Simulation summary

PBEsol predicts that LiCa2AgBr6 in R3 (remark: without LO-TO splitting) has a highest Γ-point phonon frequency of 237 1/cm.
HSE06+D3(BJ) predicts that In2BiSbSe4Te2 in Cm has a ΔH_f of -0.44 eV atom⁻¹.
LDA gives MoRh6Ga in P4/mmm a ΔH_f of -0.33 eV atom⁻¹.
PET-MAD-S 1.6+D3(BJ) (machine-learned potential) gives cesium pentafluoroaluminate in P4/mmm a Voigt–Reuss–Hill shear modulus of 18.10 GPa, a Young's modulus (Voigt–Reuss–Hill average) of 45.82 GPa, an elastic modulus C11 of 56.94 GPa, an elastic modulus C12 of 6.74 GPa, an elastic modulus C13 of 23.78 GPa and an elastic modulus C33 of 86.55 GPa.
LDA gives CrTiSi3C5 in P3m1 (+1% biaxial strain in the (0001) plane, other dimensions held) a maximum site-projected spin moment of 1.804 μB, a ΔE vs. the undeformed cell of 3.390 meV/atom and an average in-plane normal stress (+ tensile, − compressive) of 5.022 GPa.
vdW-DF3-opt2 predicts that ScPS in P4/nmm has a mean atomic volume of 16.4 A^3/atom.
rSCAN gives LiAgSe in F-43m a mean atomic volume of 20.2 A^3/atom.
AM05 predicts that HgZn3Se2Te2 in Pm has a mean atomic volume of 27.6 A^3/atom.
r²SCAN gives CSi3 in P-6m2 (+2.25% biaxial strain in the (0001) plane, other dimensions held) a lowest zone-center optical phonon frequency (negative if imaginary) of 95.27 1/cm.
HSE06 predicts that WV3N4 in Cmm2 has a calculated bandgap of 0.00 eV.
LDA gives Cd2GeSiAs4 in I-42m a mean atomic volume of 24.0 A^3/atom.
SevenNet-l3i5 (machine-learned potential) gives LaPdBi2 in P4/nmm a mean atomic volume of 27.8 A^3/atom.
LAK predicts that Hf2SnNbO8 in Cmm2 (remark: doubtful: it includes the strain energy of another functional's geometry) has a ΔH_f of -3.14 eV atom⁻¹.
r2SCAN+D3(BJ) predicts that LuGeTe3 in P-31m has a hole effective mass (harmonic mean over directions) of 0.279 m0.
rVV10 gives B19 WIr in Pmma (-2.25% biaxial strain in the (010) plane) a mean atomic volume of 15.1 A^3/atom. Measurements on unstrained WIr (Pmma) find a volume of 14.78 Å³/atom (diffraction).
LDA predicts that ZnGa2SnN4 in I-42m has a hole effective mass (harmonic mean over directions) of 0.254 m0.
LDA predicts that ZrNbCSn in P-3m1 has a D(E) averaged from about 0.2 eV below to about 0.2 eV above E_F of 0.385 states/eV per atom.
PET-OMat-S (machine-learned potential) gives hexagonal Mn3Ge in P63/mmc (+2.4% biaxial strain in the (0001) plane, other dimensions held) a ΔE vs. the undeformed cell of 6.822 meV/atom and an average in-plane normal stress (+ tensile, − compressive) of 3.444 GPa.
HSE06 predicts that CaRuPtSi2 in I-4m2 has a mean atomic volume of 16.7 A^3/atom.
DD-RSH-CAM predicts that Ga2SiS in I-42d (+2% uniaxial strain along [100]) has a calculated E_g (direct) of 2.153 eV.
M05 gives Sr3SSe2 in P-3m1 (at 1 GPa) a calculated E_g (direct) of 4.872 eV.
HSE06 predicts that HfOTe in P4/nmm has a calculated E_g (direct) of 1.949 eV.
PBEsol predicts that barium triselenide in C2/m has a lowest zone-center optical phonon frequency (negative if imaginary) of -161.7 1/cm.
r²SCAN predicts that HfAgSn in P63mc (remark: doubtful) has a free-carrier plasma energy in the c direction of 4.701 eV.